Crystal; Space group; Case; Theory; Remark; Atomic volume [A^3/atom]; observed
triclinic Mo2MgCaN6; No. 1; -; PET-OMAD-S (machine-learned potential); -; 13.8; -
trigonal In2CuAg2Pt; No. 156; -; r²SCAN; -; 17.4; -
Y2Si2O7; P21/m; +0.5% biaxial strain in the (010) plane; MACE-MPA-0 (machine-learned potential); -; 13.4; unstrained Y2Si2O7 (P21/m): volume = 12.79 Å³/atom (diffraction)
orthorhombic Zn3AuSr4; No. 25; (001) in-plane biaxial strain of -2%; r²SCAN; -; 30.4; -
Cd6S5Te; R3; +0.5% uniaxial strain along [1-100]; r²SCAN; -; 26.9; -
trigonal TlGeP; No. 156; -; GGA-PBEsol; -; 25.7; -
CdScBi; P4/nmm; -; GGA-PBEsol; -; 25.4; -
C54 TiGe2; -; (010) in-plane biaxial strain of +1%; r²SCAN; -; 16.1; unstrained TiGe2 (Fddd): volume = 15.97 Å³/atom (diffraction)
rhombohedral Mo6Nb; No. 166; (0001) in-plane biaxial strain of +1.2%; r²SCAN; -; 16.2; -
CeIrSn3; I4mm; -; GGA-PBEsol; -; 24.3; -
monoclinic Ta5S8; No. 12; (100) in-plane biaxial strain of +2.4%; rev-vdW-DF2; -; 18.5; -
tetragonal Co2ZrEr; No. 123; -; HSE; -; 18.1; -
tetragonal GaCoFeV; No. 93; -; GGA-PBEsol; -; 11.3; -
tetragonal TaCs3O4; No. 121; -; MACE-MPA-0 (machine-learned potential); -; 28.1; -
Sn2Ge5Se7; R-3m; -; r²SCAN; -; 23.5; -
HgCdSeTe; R3m; -; PET-OMat-S (machine-learned potential); -; 33.5; -
NaSrLaBr6; P3; -; GGA-PBEsol; -; 28.3; -
orthorhombic Sn2CdSe3; No. 71; -; r²SCAN; -; 26.0; -
Ca5Ga4Sn; P4/mmm; -; GGA-PBEsol; -; 24.3; -
monoclinic GaAu2LaO4; No. 12; -; HSE; -; 15.6; -
hexagonal InPd2Sr; No. 194; -; GGA-PBEsol; -; 23.1; -
triclinic C12H12Br4CuN2; No. 2; -; HSE06+D3(BJ); -; 12.1; volume = 12.62 Å³/atom (120 K, diffraction)
tetragonal GaAg2AsSe4; No. 82; -; SCAN+rVV10; -; 26.0; -
Mg4Sn3S7; Imm2; at 1.5 GPa; r2SCAN+D3(BJ)-ATM; -; 20.2; -
TiTa3; Fm-3m; -; EAM (force field); -; 17.9; -
GeCu2O4; C2/c; -1% biaxial strain in the (110) plane; GGA-PBEsol; doubtful: it relaxed to a cell whose proportions differ from the given one's by over 8%; 10.8; -
orthorhombic SnGaZnAs3; No. 44; -; LDA; -; 24.2; -
orthorhombic HfAg2Rb2O4; No. 21; -; rMS-RPBEl; -; 23.0; -
tetragonal Al4CuRu; No. 123; -; GGA-PBEsol; -; 16.2; -
monoclinic BaBiO3; C2/m; -; r²SCAN; -; 16.6; volume = 16.42 Å³/atom (diffraction)
tetragonal InCuCo; No. 107; under 12 GPa; GGA-PBEsol; -; 12.8; -
tetragonal InPt5Ge; No. 123; -; HISS; -; 16.1; -